Task: estimate the PBEsol result for rhombohedral ScLuO₃ (space group #167).
Answer: E_form -3.4 eV atom⁻¹

Q: What does r²SCAN+rVV10 give for Ge2Ga2Te5 (space group P-3m1) (-1% biaxial strain in the (0001) plane)?
A: The a is 4.043 Å, the c-axis lattice parameter is 16.94 Å, the theoretical density is 6.391 g/cc, the mean NN distance is 2.804 Å, the minimum first-shell coordination distance d_min of Ge is 2.871 Å and the distance from Ge to its farthest first-shell neighbor is 2.941 Å.

Task: estimate the LDA result for a sheet of SbTeCl.
Answer: calculated electronic band gap 1.6 eV

Task: estimate the HSE06 result for tetragonal NaCuHgSiS₄ (space group #82) (on the lattice of CuAgHgSiS4).
Answer: calculated electronic band gap 1.9 eV

Q: What does SCAN+rVV10 give for trigonal MoW₂Se₃Te₃ (space group #156)?
A: The E_form is -0.1 eV atom⁻¹.

Task: estimate the r²SCAN+D3(BJ) result for 1T-NbTe₂.
Answer: V/N 27 Å³/atom
Measurements on NbTe2 (C2/m) find a volume of 26.20 Å³/atom (diffraction).

Task: estimate the BEEF-vdW result for Sc5AlTe4 (space group I4/m) (at 0.5 GPa).
Answer: calculated electronic band gap 0.0 eV

Q: What does OFR2 give for NbMo2Si3C6 (space group P3m1)?
A: The near-Fermi-level density of states (DOS, window half-width ≈ 0.4 eV) is 0.356 states/eV per atom.

Task: estimate the BLYP result for trigonal YGeTaO₆ (space group #163).
Answer: calculated electronic band gap 3.6 eV

Q: What does PBEsol give for orthorhombic Fe₅Co₄Si₃ (space group #44)?
A: The V/N is 11 Å³/atom.

Task: estimate the PBEsol result for Mn5Co (space group P-62m).
Answer: E_form -0.1 eV atom⁻¹

Task: estimate the PBEsol result for orthorhombic Ga₃AlP₂As₂ (space group #42) (+1% biaxial strain in the (100) plane).
Answer: V/N 22 Å³/atom

Task: estimate the TPSS result for hexagonal Hf₄InC₂Sb (space group #187) (at 2.5 GPa) (remark: doubtful: the average over energy may be far from the value at the Fermi level itself, and can even change the other way).
Answer: near-Fermi-level density of states (DOS, window half-width ≈ 0.2 eV) 0.330 states/eV per atom

Q: What does MN15-L give for L10 TiIr (+0.8% uniaxial strain along [110])?
A: The near-Fermi-level density of states (DOS, window half-width ≈ 0.2 eV) is 0.920 states/eV per atom and the Fermi-surface average of v_F is 4.407 10⁵ m/s.

Task: estimate the PET-OMat-S (machine-learned potential) result for monoclinic LiMgSc₈Au₂Zn₄ (space group #10).
Answer: polycrystalline shear modulus in the Voigt-Reuss-Hill approximation 31.13 GPa, Hill Young's modulus E_H 81.18 GPa, ν (Hill average) 0.304, longitudinal sound velocity v_l (polycrystalline) 4.487 km s⁻¹, v_t (polycrystal) 2.381 km s⁻¹ and Debye temperature derived from elastic moduli 292.9 K

Q: What does r2SCAN give for Zr2O (space group P-3m1)?
A: The E_form is -2.0 eV atom⁻¹.